Compound & Symmetry & System & measured & Functional & Remark & Calculated band gap [eV] \\
\hline
aluminum indium bismuth selenide (AlInBi4Se8) & #10 & - & - & HSE06 & - & 0.00 \\
lanthanum(III) fluoride & #194 & +2% uniaxial deformation along [0001] & unstrained LaF3 (P-3c1): optical gap = 10.1 eV (295 K, synchrotron VUV absorption edge) & HSE06 & - & 9.57 \\
intermetallic MgAg6Al & #123 & - & - & HSE12s & - & 0.00 \\
PdPt3Si4 & P-1 & - & - & HSE06 & - & 0.00 \\
tetragonal yttrium oxide fluoride & - & using the PuOF cell parameters & unstrained YOF (R-3m): band gap = 7.2 eV (powder) & HSE06 & - & 6.25 \\
C7H5NO5 & #2 & - & - & rVV10 & - & 2.30 \\
HfZrPt2Pd4 & P4/mmm & +1.6% biaxial strain in the (110) plane & - & vdW-DF3-opt2 & - & 0.00 \\
magnesium vanadium oxide (MgV5O12) & #5 & uniaxial ε_[100] = +2%, ε⊥ = 0 & - & r2SCAN+rVV10 & doubtful: the result may owe much to the strain of another method's geometry & 0.44 \\
Ba2O9PbScTi2 & #164 & - & - & HSEsol & - & 0.00 \\
intermetallic Zr4Ir2Co & #166 & external pressure of 4 GPa & - & PBEsol & - & 0.00 \\
intermetallic AgCu2Sn4 & #166 & - & - & mBEEF & - & 0.00 \\
Be4MgSSe4 & #160 & biaxially strained by +3% in the (10-10) plane, cell otherwise fixed & - & HSE06 & - & 3.05 \\
AsLa5N4 & #71 & - & - & HSE06 & - & 0.00 \\
zirconium titanium tin sulfide (ZrTi2SnS8) & #156 & - & - & HSE06 & - & 1.26 \\
C6H4BrNO3 & #14 & external pressure of 2 GPa & - & PBE0 & - & 2.89 \\
Ge2SeTe & - & sheet & - & GW (G0W0 from r2SCAN) & - & 0.96 \\
rubidium zinc gold telluride (RbZnAuTe2) & #67 & under biaxial strain of -1.2% in the (010) plane & - & HSE06 & - & 2.22 \\
C24F16N2 & P21/c & - & - & DD-r2SCANH & - & 3.76 \\
Sr2LuInTe4 & P2/m & at 3 GPa & - & HSE06 & - & 0.00 \\
VCu3 & P63/mmc & - & - & rev-vdW-DF2 & not the ground state & 0.00 \\
Zn5SeTe4 & Cm & - & - & evGW0@r2SCAN & - & 2.45 \\
copper chromium telluride (CuCrTe2) & #166 & external pressure of 2 GPa & - & TM & - & 0.00 \\
magnesium niobium oxide (Mg4Nb2O9) & #176 & - & - & HSE06 & - & 5.67 \\
molybdenum chromium tantalum nitride (Mo2CrTaN4) & #164 & - & - & HSE12s & - & 0.00 \\